First-principles data

DFT (PBE) run on gamma-molybdenum monocarbide (remark: without LO-TO splitting) finished: highest-frequency Γ mode without LO–TO splitting = 592 cm-1
DFT (PBE) run on rhombohedral C6 Ge1 Si6 Sn1 [No. 160] (remark: without LO-TO splitting) finished: highest-frequency Γ mode without LO–TO splitting = 855 cm-1
DFT (PBEsol) run on cubic La3 Sn1 [No. 221] (remark: without LO-TO splitting) finished: highest-frequency Γ mode without LO–TO splitting = 127 cm-1
optB88-vdW run on GeSnSSe [R3m] (remark: without LO-TO splitting) finished: highest-frequency Γ mode without LO–TO splitting = 215 cm-1
DFT (PBEsol) run on In3PAsSb [P3m1] (remark: without LO-TO splitting) finished: highest-frequency Γ mode without LO–TO splitting = 300 cm-1
PET-OMat-S (machine-learned potential) run on trigonal Mg1 O2 Zn1 [No. 156], (0001)-plane biaxial strain: -1% (remark: without LO-TO splitting) finished: highest-frequency Γ mode without LO–TO splitting = 525 cm-1
DFT (PBE) run on cubic Ag1 O3 W1 [No. 221] (remark: without LO-TO splitting) finished: highest-frequency Γ mode without LO–TO splitting = 589 cm-1
revTPSS run on tetragonal Br2 F1 Na1 [No. 123] (remark: doubtful; without LO-TO splitting) finished: highest-frequency Γ mode without LO–TO splitting = 281 cm-1
DFT-LDA run on 1T-hafnium disulfide (remark: without LO-TO splitting) finished: highest-frequency Γ mode without LO–TO splitting = 343 cm-1 [experimental value: highest zone-centre phonon = 337.4 cm⁻¹ (1T, single crystal, 300 K, Raman scattering)]
SevenNet-l3i5 (machine-learned potential) run on orthorhombic Ir1 Ni1 W2 [No. 47] (remark: doubtful: it relaxed to a cell whose proportions differ from the given one's by over 8%; without LO-TO splitting) finished: highest-frequency Γ mode without LO–TO splitting = 212 cm-1
DFT (PBEsol) run on tetragonal As1 In2 P1 [No. 115] (remark: without LO-TO splitting) finished: highest-frequency Γ mode without LO–TO splitting = 295 cm-1
DFT (PBE) run on hexagonal Br2 Cs3 F1 [No. 187] (remark: doubtful; without LO-TO splitting) finished: highest-frequency Γ mode without LO–TO splitting = 184 cm-1
SevenNet-0 (machine-learned potential) run on tetragonal Ge2 Hf1 O8 Zr1 [No. 82] (remark: without LO-TO splitting) finished: highest-frequency Γ mode without LO–TO splitting = 725 cm-1
DFT (PBE) run on chalcopyrite zinc tin phosphide (remark: without LO-TO splitting) finished: highest-frequency Γ mode without LO–TO splitting = 338 cm-1
GFN1-xTB (tight binding) run on orthorhombic Mo2 Nb1 S8 W1 [No. 25] (remark: without LO-TO splitting) finished: highest-frequency Γ mode without LO–TO splitting = 426 cm-1
DFT-LDA run on tetragonal Al1 In1 P2 [No. 115], (001)-plane biaxial strain: -0.8% (remark: without LO-TO splitting) finished: highest-frequency Γ mode without LO–TO splitting = 424 cm-1
DFT-LDA run on hexagonal Mg1 Te4 Y2 [No. 187], (0001)-plane biaxial strain: +2% (remark: without LO-TO splitting) finished: highest-frequency Γ mode without LO–TO splitting = 257 cm-1
PBE+D3(BJ) run on tetradymite-type Sb2SeTe2 [No. 166], (0001)-plane biaxial strain: -1.6% (remark: without LO-TO splitting) finished: highest-frequency Γ mode without LO–TO splitting = 186 cm-1 [experimental value: unstrained Sb2SeTe2 (rhombohedral tetradymite-type, R-3m): highest zone-centre phonon = 168 cm⁻¹ (300 K, polarised micro-Raman)]
GFN1-xTB (tight binding) run on InGaN2 [P3m1] (remark: without LO-TO splitting) finished: highest-frequency Γ mode without LO–TO splitting = 465 cm-1
GFN1-xTB (tight binding) run on GaN, sheet (remark: without LO-TO splitting) finished: highest-frequency Γ mode without LO–TO splitting = 542 cm-1
DFT (PBE) run on AlH3 [R-3c], +2% uniaxial strain along [0001], other dimensions held (remark: without LO-TO splitting) finished: highest-frequency Γ mode without LO–TO splitting = 1963 cm-1
MACE-MPA-0 (machine-learned potential) run on Fe2GeO [Cmmm] (remark: doubtful: it relaxed to a cell whose proportions differ from the given one's by over 8%; without LO-TO splitting) finished: highest-frequency Γ mode without LO–TO splitting = 311 cm-1
DFT (PBE) run on trigonal Ga1 In1 P2 [No. 156], (0001)-plane biaxial strain: +1.5% (remark: without LO-TO splitting) finished: highest-frequency Γ mode without LO–TO splitting = 346 cm-1 [experimental value: unstrained Ga1 In1 P2 (alloy, F-43m): highest zone-centre phonon = 372 cm⁻¹ (infrared transmission)]
DFT (PBEsol) run on orthorhombic Mo1 W1 [No. 65], (001)-plane biaxial strain: -3% (remark: without LO-TO splitting) finished: highest-frequency Γ mode without LO–TO splitting = 251 cm-1
r2SCAN meta-GGA run on rutile titanium dioxide, uniaxially strained by -1.6% along [001] (remark: without LO-TO splitting) finished: highest-frequency Γ mode without LO–TO splitting = 815 cm-1 [experimental value: unstrained TiO2 (rutile, P42/mnm): highest zone-centre phonon = 826 cm⁻¹ (Raman)]
PET-OMat-S (machine-learned potential) run on Fe2CoPd2 [I4mm] (remark: without LO-TO splitting) finished: highest-frequency Γ mode without LO–TO splitting = 240 cm-1
GFN1-xTB (tight binding) run on monoclinic Ni3 Pd1 Si4 [No. 6] (remark: doubtful: it relaxed to a cell whose proportions differ from the given one's by over 8%; without LO-TO splitting) finished: highest-frequency Γ mode without LO–TO splitting = 320 cm-1
rigid-ion Morse (force field) run on orthorhombic Al2 O5 Sn1 [No. 62] (remark: without LO-TO splitting) finished: highest-frequency Γ mode without LO–TO splitting = 940 cm-1
DFT (PBEsol) run on rhombohedral Bi1 O6 Sn2 Ta1 [No. 148] (remark: without LO-TO splitting) finished: highest-frequency Γ mode without LO–TO splitting = 732 cm-1
DFT (PBEsol) run on Pt2Si [I4/mmm], +0.5% biaxial strain in the (001) plane (remark: without LO-TO splitting) finished: highest-frequency Γ mode without LO–TO splitting = 341 cm-1
DFT (PBE) run on In2Ga2SeTe3 [Fmm2], -1.2% biaxial strain in the (001) plane (remark: without LO-TO splitting) finished: highest-frequency Γ mode without LO–TO splitting = 236 cm-1
PET-MAD-S 1.6 (machine-learned potential) run on orthorhombic Al1 B4 Zr1 [No. 47], (001)-plane biaxial strain: -1% (remark: without LO-TO splitting) finished: highest-frequency Γ mode without LO–TO splitting = 866 cm-1